At the PBE0@PBE level, a sheet of rhombohedral InGaS2 (indium gallium sulfide) [R3m, #160] (3-layer slab) shows a calculated energy band gap of 2.46 eV. According to PBEsol, the (100) surface plane of orthorhombic GaAlAs2 (gallium aluminum arsenide) [Pmn21, #31] (6.0 Å thin film) has a calculated energy band gap of 0.25 eV. According to PBEsol, a sheet of Ta2WS6 has a calculated energy band gap of 0.00 eV. At the HSE06 level, the (11-20) surface of CdHgSSe [R3m] (8.4 Å film) shows a calculated energy band gap of 1.93 eV. At the LDA level, a (10-10) film of AuCuSb2 (gold copper antimonide) (roughly 11 angstroms thick) shows a calculated energy band gap of 0.00 eV. According to PBEsol, tetragonal intermetallic Ti3Nb [I4/mmm, #139] has a calculated energy band gap of 0.00 eV. When Ti3Nb (phase not stated) is measured, the band gap is 0 eV (a metal, no gap). At the PBE level, the (11-20) surface plane of L11 PtPd (8.4 Å thin film) shows a calculated energy band gap of 0.00 eV. According to PBEsol, w-boron nitride has a calculated energy band gap of 4.98 eV. Experiment gives BN (phase not stated) a band gap of 6.4 eV (300 K, indirect). At the PBEsol level, a sheet of B2CS shows a calculated energy band gap of 1.28 eV. At the HSE06@PBE level, Al4As3Bi [P-4m2] shows a calculated energy band gap of 1.17 eV. According to PBE0@PBE, skippenite (Bi2Se2Te) has a calculated energy band gap of 1.48 eV. Measurements on Bi2Se2Te (alloy, R-3m) find a band gap of 0.25 eV (ARPES at 10-80 K). At the HSE06@PBE level, the (001) surface plane of monoclinic KSbSe2 [P2/c, #13] (6.3 Å thin film) shows a calculated energy band gap of 1.72 eV. At the PBE level, the (010) surface of VSi [Amm2] (7.5 Å film) shows a calculated energy band gap of 0.00 eV. At the PBE0@PBE level, the (100) surface plane of orthorhombic GeSiO4 [Cmmm, #65] (6.1 Å thin film) shows a calculated energy band gap of 6.05 eV. At the r2SCAN+D3(BJ) level, Zn3Si2GeN6 [P31m] shows a calculated energy band gap of 0.29 eV. According to HSE03, a sheet of monoclinic Sb4Se3Te3 [P2/m, #10] (number of layers: 1) has a calculated energy band gap of 0.49 eV. As measured, bulk Sb2Se1.5Te1.5 (alloy) has an optical gap of 0.09 eV (optical properties). At the rev-vdW-DF2 level, rhombohedral PbPTe3 [R-3, #148] shows a calculated energy band gap of 0.46 eV. At the PBEsol level, the (10-11) surface of BaTl2 [P63/mmc] (8.0 Å film) shows a calculated energy band gap of 0.00 eV. At the PBE level, a (110) film of YPbPS (thickness: approx. 12 Å, indexing: ordered cell, substitution: Bi for outermost Y) shows a calculated energy band gap of 0.00 eV. According to LDA, tetragonal Sr2ZrSnO6 (strontium zirconium tin oxide) [I4/m, #87] has a calculated energy band gap of 4.04 eV. At the SCAN level, orthorhombic Sr2Pd3AuGe4 (strontium palladium gold germanide) [C222, #21] shows a calculated energy band gap of 0.00 eV. At the PBE level, a (001) film of intermetallic TiMo (roughly 10 Å in thickness, a {211} face of the cubic parent, outermost titanium substituted with hafnium) shows a calculated energy band gap of 0.00 eV. According to HSE06, the (110) surface plane of B1 yttrium nitride (8.6 Å thin film) has a calculated energy band gap of 0.74 eV. As measured, bulk YN (Fm-3m) has a band gap of 1.5 eV. At the r2SCAN level, orthorhombic K2SnO3 (potassium stannate) [Pnma, #62] shows a calculated energy band gap of 2.87 eV. According to PBE0@PBE, the (10-10) surface of 4H-SiC [P63mc] (5.3 Å film, hydrogen-capped) has a calculated energy band gap of 4.89 eV. Experiment gives bulk SiC (4H, P63mc) a band gap of 3.3 eV (indirect). According to HSE06, a sheet of BP [P63/mmc] (2 layers) has a calculated energy band gap of 0.82 eV. When bulk BP (zinc blende, F-43m) is measured, the band gap is 2.0 eV. At the GW (G₀W₀@PBE) level, SnSi [F-43m] shows a calculated energy band gap of 0.82 eV. According to r2SCAN, orthorhombic Ti2ZrVGe2Si6 [C222, #21] has a calculated energy band gap of 0.00 eV. At the vdW-DF-cx level, a sheet of trigonal Sn2SeS3 [P-3m1, #164] (2-layer slab) shows a calculated energy band gap of 1.15 eV. According to HSE06, Hf3TiO8 [Immm] has a calculated energy band gap of 4.25 eV. According to HSE06@PBE, the (110) surface plane of tetragonal LiBO2 (lithium metaborate) [I-42d, #122] (7.4 Å thin film) has a calculated energy band gap of 7.05 eV. In experiments on bulk LiBO2 (P21/c), the optical gap is 7.56 eV (vacuum-UV transmission cutoff). According to HSE06, PbSnTe2 [R-3m] has a calculated energy band gap of 0.59 eV.